DFT results

At the DSH level, a P atom occupying a Sb lattice site in stephanite (Ag5SbS4) (substitution level 1/4) shows a calculated largest energy gap near the Fermi level of 1.867 eV and a calculated electronic gap between occupied and empty levels of 1.867 eV. In experiments on undoped Ag5SbS4 (stephanite, Cmc21), the band gap is 1.62 eV (powder, diffuse reflectance spectroscopy).
According to HSE06, In7PAs6 [P1] has a calculated largest energy gap near the Fermi level of 0.527 eV and a calculated electronic gap between occupied and empty levels of 0.527 eV.
At the TM level, a N atom occupying an O lattice site (4-fold site) in KLaTi2O6 [C2/m] (substitution level 1/18) shows a calculated largest energy gap near the Fermi level of 1.960 eV and a calculated electronic gap between occupied and empty levels of 1.126 eV.
According to revPBE0, a Zr atom occupying a Zn lattice site in LiNbO3-type ZnGeO3 [R3c] (substitution level 1/8) has a calculated largest energy gap near the Fermi level of 4.157 eV and a calculated electronic gap between occupied and empty levels of 4.157 eV.